| crystal | symmetry | system | functional | remark | result | lab value |
|---|---|---|---|---|---|---|
| Bi2S2Se | R3m, rhombohedral | - | DFT (LDA) | doubtful: the gap is so narrow that the bands may be inverted | directional harmonic mean hole mass ⟨1/m_h*⟩⁻¹ 0.308 m₀ | - |
| strontium dichloride | P-3m1, trigonal | - | DD-RSH-CAM | - | calculated smallest direct gap 8.440 eV | SrCl2 (Fm-3m): band gap = 7.5 eV (Cl K and L2) |
| GaAl2N2P | Cm, monoclinic | +2.4% equibiaxial strain in (100) | B3LYP | - | calculated electronic band gap 1.92 eV | - |
| Nb5Al | Cmmm, orthorhombic | - | r2SCAN-L | - | calculated electronic band gap 0.00 eV | - |
| SrMgSe2 | R-3m | - | DFT-PBEsol | - | heat of formation -1.62 eV atom⁻¹ | - |
| In4P3As | P3m1 | - | DFT-HSE06 | - | calculated smallest direct gap 1.035 eV; directional harmonic mean hole mass ⟨1/m_h*⟩⁻¹ 0.179 m₀ | - |
| Mg2ScNi3 | P4/mmm, tetragonal | - | DFT-r2SCAN | without LO-TO splitting | maximum zone-center phonon frequency (no LO-TO splitting) 337 cm^-1 | - |
| Li2NaTaS4 | P-42m | - | evGW@r2SCAN | - | calculated smallest direct gap 6.614 eV | - |
| half-Heusler TiPtGe | F-43m, cubic | - | DFT-HSE06 | - | lowest optical phonon frequency at Γ (imaginary shown as negative) 204.1 cm^-1 | - |
| Y2ZnIn | P4/mmm, tetragonal | [001] axis strained uniaxially by +2.4% | DFT-HSE06 | - | calculated electronic band gap 0.00 eV | - |
| La2PtNiN | P4/mmm, tetragonal | - | DFT-PBEsol | - | density of states N(E) averaged over approximately E_F ± 0.2 eV 0.795 states/eV per atom; G_VRH 37.39 GPa; VRH Young's modulus 101.4 GPa; elastic stiffness coefficient c11 178.3 GPa; elastic stiffness coefficient c12 76.57 GPa; elastic stiffness coefficient c13 76.32 GPa | - |
| Rb4Br2IClF4 | Amm2 | - | DFT-r2SCAN | without LO-TO splitting | maximum zone-center phonon frequency (no LO-TO splitting) 346 cm^-1 | - |
| CdPtSn2O6 | Cmmm | - | TM | - | volume per atom 12.8 Å^3/atom | - |
| VTaNbC3 | P-3m1, trigonal | fixed TiTaNbC3 cell | DFT-HSE06 | - | calculated electronic band gap 0.00 eV | - |
| NbV3Ni8 | Immm, orthorhombic | - | rVV10 | - | density of states N(E) averaged over approximately E_F ± 0.4 eV 0.782 states/eV per atom | - |
| Al2SSe2 | Cc, monoclinic | - | PET-OMAD-S+D3(BJ) (machine-learned potential) | without LO-TO splitting | maximum zone-center phonon frequency (no LO-TO splitting) 493 cm^-1 | - |
| LiNa2CuO2 | I4/mmm | - | DFT-PBEsol | - | elastic stiffness coefficient c33 257.6 GPa; elastic stiffness coefficient c44 15.91 GPa; Hill-averaged Poisson ratio 0.258; polycrystalline longitudinal elastic wave velocity v_l 5.575 km s⁻¹; v_t (polycrystal) 3.182 km s⁻¹; θ_D^el 438.1 K | - |
| NaCu3Se2 | P-3m1, trigonal | - | DFT-PBEsol | - | bulk modulus 25 GPa | - |
| Y3NbRu4 | P4/mmm, tetragonal | - | DFT-r2SCAN | doubtful | density of states N(E) averaged over approximately E_F ± 0.2 eV 0.396 states/eV per atom | - |
| ordered In0.8Al0.2As0.6Sb0.4 | R3m, rhombohedral | - | DFT-HSE06 | - | density of states N(E) averaged over approximately E_F ± 0.2 eV 0.022 states/eV per atom | - |
| YSc2AlN4 | R-3m | +0.8% biaxial strain in the (10-10) plane | DFT-r2SCAN | - | lowest optical phonon frequency at Γ (imaginary shown as negative) 128.7 cm^-1 | - |
| Zr2ZnGe | P4/mmm, tetragonal | - | DFT-HSE06 | doubtful: it includes the strain energy of another functional's geometry | heat of formation -0.38 eV atom⁻¹ | - |
| copper aluminium ditelluride | Pm, monoclinic | under 2 GPa | HSE06+D3 | doubtful | volume per atom 24.4 Å^3/atom | - |
| AuGeAs2 | C2/m, monoclinic | - | DFT-HSE06 | - | bulk modulus 73 GPa | - |
| TiHf3 | P4/mmm | - | DFT-HSE06 | - | calculated electronic band gap 0.00 eV | - |
| Rh2PtCu3 | Amm2, orthorhombic | - | DFT-r2SCAN | - | heat of formation 0.02 eV atom⁻¹ | - |
| CsAuZnTe2 | Cmme, orthorhombic | - | DFT-HSE06 | - | calculated smallest direct gap 2.736 eV; directional harmonic mean hole mass ⟨1/m_h*⟩⁻¹ 0.565 m₀; G_VRH 5.16 GPa; VRH Young's modulus 13.95 GPa; Hill-averaged Poisson ratio 0.351; polycrystalline longitudinal elastic wave velocity v_l 1.933 km s⁻¹ | - |
| Nb2Ta3V | R-3m, rhombohedral | - | SevenNet-0 (machine-learned potential) | - | bulk modulus 156 GPa | - |
| SrPbN2 | I-42d, tetragonal | - | GLLB-SC | - | electron effective mass m* 0.30 m₀ | - |
| Pb3ZnSTe2Se | Pm, monoclinic | [001] axis strained uniaxially by -2.4% | DFT-HSE06 | - | d_max from S to its first coordination shell 2.844 Å; average strain perpendicular to the loading direction 0.721 % | - |
| ordered In0.25Ga0.5Al0.25P0.5As0.5 | Cm, monoclinic | - | DFT-PBEsol | - | volume per atom 22.7 Å^3/atom | - |
| LaHfIr2 | P4/mmm, tetragonal | - | DFT-PBEsol | without LO-TO splitting | maximum zone-center phonon frequency (no LO-TO splitting) 174 cm^-1 | - |